Formula & Symmetry & Case & Theory & Mean atomic volume [Å³/atom] & experimental value \\
\hline
ferroelectric LiNbO3 & R3c & at 3 GPa & HSE06 hybrid DFT & 10.3 & LiNbO3 (R3c) at ambient pressure: volume 10.62 Å³/atom (300 K, diffraction) \\